{"formula": "KNCO", "sg": "R3m", "xc": "LDA", "volume [Å³/atom]": 18.0}
{"formula": "PdTe2Br6", "sg": "P-1", "xc": "rSCAN", "mean electron effective mass [m_e]": 0.82}
{"formula": "AuSnSb", "sg": "F-43m", "xc": "r²SCAN", "volume [Å³/atom]": 26.1}
{"formula": "Y3CoO", "sg": "P4/mbm", "xc": "GGA-PBEsol", "lowest optical phonon at the zone centre (negative if imaginary) [cm⁻¹]": 52.94}
{"formula": "MnCo2", "sg": "Fd-3m", "xc": "GGA-PBEsol", "density of states within about 0.2 eV of the Fermi level [states/eV per atom]": 1.114, "spin polarisation near the Fermi level [%]": -54.59, "shear modulus (Hill average) [GPa]": 69.55, "Young's modulus (Hill average) [GPa]": 185.0, "elastic constant C11 [GPa]": 240.1, "elastic constant C12 [GPa]": 151.6}
{"formula": "NiBr3", "sg": "R-3c", "xc": "r²SCAN", "volume [Å³/atom]": 23.4}
{"formula": "LuZnPO", "sg": "R-3m", "xc": "MACE-MPA-0 (machine-learned potential)", "bulk modulus [GPa]": 110}
{"formula": "Hg2GaAlCl4", "sg": "Cm", "xc": "GGA-PBEsol", "formation energy [eV/atom]": -0.92}
{"formula": "TaNb4N5", "sg": "R-3m", "xc": "r²SCAN", "lattice constant a [Å]": 3.120, "lattice constant c [Å]": 38.18, "density [g/cm³]": 9.634, "mean distance to the nearest neighbour [Å]": 2.195, "shortest distance from Ta to its first shell of neighbours [Å]": 2.174, "longest distance from Ta to its first shell of neighbours [Å]": 2.174}
{"formula": "SrY2S4", "sg": "P2/m", "xc": "HSE", "elastic Debye temperature [K]": 336.9}
{"formula": "La4SbAs2Te", "sg": "P2/m", "xc": "r²SCAN", "bulk modulus [GPa]": 63}
{"formula": "hexagonal HgO", "case": "+2% uniaxial strain along [11-20], other dimensions held", "xc": "HSE06+D3", "calculated band gap [eV]": 2.74, "observed": "unstrained HgO (Pnma): band gap = 2.2 eV (at an unstated temperature)"}
{"formula": "Fe5Co2Pd", "sg": "I-4m2", "xc": "GGA-PBEsol", "volume [Å³/atom]": 11.7}
{"formula": "CoCuAl2", "sg": "P4/mmm", "xc": "r²SCAN", "density of states within about 0.2 eV of the Fermi level [states/eV per atom]": 0.285, "mean Fermi velocity [10⁵ m/s]": 7.350, "spin polarisation near the Fermi level [%]": -2.20, "largest spin moment on one atom [μB]": 0.769}
{"formula": "PbMnWO6", "sg": "P312", "case": "on the lattice of BaMnWO6", "xc": "BEEF-vdW", "calculated band gap [eV]": 1.61}
{"formula": "InGa4AlN6", "sg": "P3", "xc": "LDA", "formation energy [eV/atom]": -0.78}